DFT results

Within PBEsol, Nb4Pd9Pt3 [Cm, monoclinic] is found to have a DOS within ~0.4 eV of EF of 0.543 states/eV per atom and an enthalpy of mixing ΔH_mix from the Pmmn end members NbPt3 and NbPd3 of -26.57 meV/atom.
Gallium at the tin position (GaSn) in Cd3SnSe4 [I-42m, tetragonal] (1 in every 4 substituted) was studied in r²SCAN, where its substitution energy equals -0.27 eV.
Mg2Ti4CN [P-3m1, trigonal] was studied in PBEsol, where its incompressibility equals 107 GPa.
Experimentally, KTaO3 (Pm-3m) has a band gap of 3.6 eV (powder, diffuse reflectance absorption spectroscopy). cubic perovskite potassium tantalate was studied in HSE06, where its theoretical maximum gap around the Fermi energy equals 3.502 eV and its theoretical energy separation between the highest filled and lowest empty states equals 3.502 eV.
The (10-11) surface of ScTi3In3 [P6_3/m, hexagonal] (7.8 Å thick) was studied in r²SCAN, where its DOS within ~0.2 eV of EF equals 1.047 states/eV per atom.
The (010) surface of MgMnZn6 [Amm2, orthorhombic] (4.1 Å thick) was studied in HSE06 (remark: doubtful: it includes the strain energy of another functional's geometry), where its surface energy equals 1.05 J/m2.
Within HSE06, YSc5Ni2Zn4 [C2/m, monoclinic] is found to have a theoretical Eg of 0.00 eV.
Within mBEEF, Ru7SSi8 [P1] (close pair) (remark: doubtful: it includes the strain energy of another functional's geometry) is found to have a pair interaction energy E_int (negative values indicate attraction) of -1.159 eV.
Within PBEsol+D3(BJ), a 2D slab of cadmium iodide [P-3m1, trigonal] (layer number N = 1) is found to have an electron affinity χ of 3.93 eV.
The (11-20) surface of CuSiAsS [R3m, rhombohedral] (5.6 Å thick) was studied in PBEsol, where its work function Φ equals 5.20 eV.
Within HSE06, the (10-10) surface of ZrRhGa [P-62m, hexagonal] (6.2 Å thick) is found to have a DOS within ~0.2 eV of EF of 0.778 states/eV per atom.
Within SOGGA, neutral interstitial oxygen (O(i)) in gold [R-3m, rhombohedral] (27 atoms/cell) (remark: doubtful) is found to have a DOS within ~0.4 eV of EF of 0.272 states/eV per atom.
Within r²SCAN, the (10-11) surface of Pd3Sn4 [R-3m] (11.0 Å film) is found to have a surface energy of 0.77 J/m2.
The (100) surface of Fe2PtNi [I4/mmm] (3.6 Å film) was studied in PBEsol, where its work function Φ equals 4.88 eV.
The (100) surface of Sr2Sc2Bi2S [I4/mmm, tetragonal] (9.7 Å thick) was studied in r²SCAN, where its surface energy equals 0.64 J/m2.
Within AM05, Fe6ZnInN2 [Fm-3m] is found to have a DOS within ~0.4 eV of EF of 1.022 states/eV per atom, a spin polarisation near the Fermi level of -20.06 % and a largest on-site spin moment of 1.570 μ_B.
A neutral vacancy on the oxygen sublattice (VO) (2-fold site) in a sheet of WMo2O8 (33 atoms/cell) was studied in AM05 (remark: doubtful), where its work function Φ equals 5.85 eV.
Within HSE06, radium at the rubidium position (RaRb) in Rb2Cu2ZrS4 [P-1, triclinic] (1 in every 6 substituted) is found to have a theoretical maximum gap around the Fermi energy of 0.739 eV and a theoretical energy separation between the highest filled and lowest empty states of 0.000 eV.
The (100) surface of LaRuFeP2 [I-4m2, tetragonal] (7.8 Å thick) was studied in r²SCAN, where its work function Φ equals 4.17 eV.
Zinc at the silver position (ZnAg) (site 3 of 4) in Au5Ag4In6 [Cm, monoclinic] (1 in every 12 substituted) was studied in HSEsol, where its DOS within ~0.4 eV of EF equals 0.306 states/eV per atom.
TiVGe [I4/mmm] was studied in PET-OMat-S (machine-learned potential), where its V/N equals 15.2 Å³ per atom.
InAl8 [I4/mmm, tetragonal] was studied in r²SCAN (remark: doubtful), where its DOS within ~0.4 eV of EF equals 0.417 states/eV per atom.
P substituting for O (site 6 of 8) in Ga3AlSiO8 [Cm] (1 in 16) was studied in TM, where its theoretical maximum gap around the Fermi energy equals 0.585 eV and its theoretical energy separation between the highest filled and lowest empty states equals 0.585 eV.
Within HSE06, CaPt2In [P63/mmc] (remark: doubtful: it includes the strain energy of another functional's geometry) is found to have an enthalpy of formation of -0.83 eV per atom.
Within HSEsol, a neutral vacancy on the indium sublattice (VIn) (site 2 of 3) in Sc3In5 [Cmmm, orthorhombic] (32 atoms/cell) is found to have a DOS within ~0.4 eV of EF of 0.492 states/eV per atom.
Sc2TiGa9 [P4/mmm, tetragonal] was studied in r²SCAN, where its lattice parameter a equals 4.030 Å and its c equals 12.10 Å.
The (100) surface of BiAs3Se6 [P2_1/m, monoclinic] (21.9 Å thick) was studied in r²SCAN, where its electron affinity χ equals 4.84 eV.
Within HSE06, Sr2Ni4Mg3Zn3 [Cmmm] (remark: doubtful: the cell and its end members may not have kept one structure) is found to have an enthalpy of mixing ΔH_mix from the P6/mmm end members SrNi2Zn3 and SrNi2Mg3 of 9.331 meV/atom.
Within PBEsol, a neutral cadmium-on-zinc antisite defect (CdZn) (site 1 of 4) in Cd3Zn4O7 [Cm, monoclinic] (28 atoms/cell) is found to have a theoretical energy separation between the highest filled and lowest empty states of 0.000 eV.
Yttrium at the indium position (YIn) (11-fold site) in Pt2In3 [P-3m1, trigonal] (1 in every 18 substituted) was studied in r²SCAN (remark: doubtful), where its substitution energy equals -1.50 eV.
Arsenic at the nitrogen position (AsN) (site 4 of 4) in Nb4W3C3N4 [P3m1, trigonal] (25% As doping) was studied in HSEsol, where its DOS within ~0.4 eV of EF equals 0.199 states/eV per atom.
Be2ZnHgS4 [Pm, monoclinic] was studied in PET-OMat-S (machine-learned potential), where its V/N equals 18.4 Å³ per atom.